Calculated properties

half-Heusler MnNiSb | optB88-vdW | Mn spin magnetic moment m_s 3.61 μ_B | Ni spin magnetic moment m_s 0.28 μ_B [observed: ordered moment 3.85 μB (half-Heusler, for Mn, spin moment only, XMCD sum rules), ordered moment 0.19 μB (for Ni, 15 K, polarized neutron scattering)]
hauerite (manganese disulphide) (Pa-3, cubic) | LDA | Mn spin magnetic moment m_s 0.98 μ_B [observed: ordered moment 5 μB (pyrite, for Mn)]
TbMnO3 (Pnma) | PBE+D3 (remark: 4f moments left out) | Mn spin magnetic moment m_s 3.00 μ_B [observed: ordered moment 3.9 μB (single crystal, for Mn, 15 K, neutron diffraction)]
manganese zinc arsenide Mn2ZnAs2 (P-3m1, trigonal) | revPBE | Mn spin magnetic moment m_s 3.08 μ_B
manganomanganic oxide (Mn3O4) (I4_1/amd, tetragonal) | rVV10 | Mn spin magnetic moment m_s 3.70 μ_B [observed: ordered moment 4.65 μB (for Mn, the largest, on the Mn²⁺ site, at 4.2 K, by neutron diffraction)]
tephroite (dimanganese silicate) | revPBE | Mn spin magnetic moment m_s 4.17 μ_B [observed: ordered moment 4.33 μB (tephroite, single crystal, for Mn, 20 K, M2 site, antiferromagnetic component, in applied magnetic field, polarized neutron diffraction)]
scacchite (manganous chloride) (R-3m, rhombohedral) | HSE06 | Mn spin magnetic moment m_s 4.51 μ_B
crednerite CuMnO2 | B3LYP | Mn spin magnetic moment m_s 3.30 μ_B [observed: ordered moment 3.03 μB (for Mn, 4 K, neutron powder diffraction)]
orthorhombic perovskite sodium trifluoromanganate | r²SCANh | Mn spin magnetic moment m_s 4.24 μ_B
cubic perovskite TlMnCl3 (Pm-3m) | PBE+U | Mn spin magnetic moment m_s 4.47 μ_B [observed: TlMnCl3 (phase not stated): ordered moment 4.7 μB (for Mn, 77 K)]
manganese boride Mn3B4 (Immm, orthorhombic) | r2SCAN | Mn spin magnetic moment m_s 2.45 μ_B [observed: ordered moment 0.44 μB (powder, for Mn, Mn at 4(g) site, neutron diffraction)]
chalcopyrite manganese germanium diarsenide | LAK | Mn spin magnetic moment m_s 4.23 μ_B
Heusler Pd2MnSn | r²SCAN0 | Mn spin magnetic moment m_s 4.49 μ_B [observed: ordered moment 4.23 μB (for Mn, magnetic and neutron diffraction study)]
chalcopyrite manganese germanium phosphide | revPBE | Mn spin magnetic moment m_s 3.60 μ_B
MnWO4 (P2/c) | HSE06+D3 (remark: D3 may have made this false) | Mn spin magnetic moment m_s 4.17 μ_B [observed: ordered moment 4.42 μB (for Mn)]
L21 Cu2MnAl | optB86b-vdW | Mn spin magnetic moment m_s 3.32 μ_B [observed: ordered moment 3.7 μB (for Mn, 77 K, neutron diffraction)]
L21 Cu2MnIn | RPBE | Mn spin magnetic moment m_s 3.78 μ_B
FeB-type manganese monoboride (Pnma, orthorhombic) | r²SCAN+rVV10 | Mn spin magnetic moment m_s 2.14 μ_B
manganous bromide (MnBr2) (P-3m1, trigonal) | RPBE | Mn spin magnetic moment m_s 4.47 μ_B [observed: ordered moment 5 μB (CdI2 type, for Mn)]
B20 manganese silicide | optB86b-vdW | Mn spin magnetic moment m_s 0.96 μ_B [observed: ordered moment 0.4 μB (B20, for Mn, approximate, low-temperature helical phase)]
MnPd (Pm-3m) | MS2 | Mn spin magnetic moment m_s 3.96 μ_B [observed: MnPd (CuAuI type, P4/mmm): ordered moment 4.4 μB (for Mn, 298 K, neutron diffraction)]
manganous sulfate (MnSO4) (Cmcm, orthorhombic) | BLYP | Mn spin magnetic moment m_s 4.12 μ_B [observed: ordered moment 4.8 μB (for Mn, 4.2 K, neutron powder diffraction)]
C14 ScMn2 (P63/mmc) | MS2 | Mn spin magnetic moment m_s 2.64 μ_B
manganese tantalum oxide Mn3Ta2O8 (I4_1/a, tetragonal) | revPBE | Mn spin magnetic moment m_s 4.13 μ_B